First-principles data

Compound  Space group  lab value  Method  Volume [Å³/atom]
rutile HfO2  -  HfO2 (P21/c): volume 11.53 Å³/atom (diffraction)  r²SCAN0  12.4
AuBa2P  #225  -  r²SCANh  30.6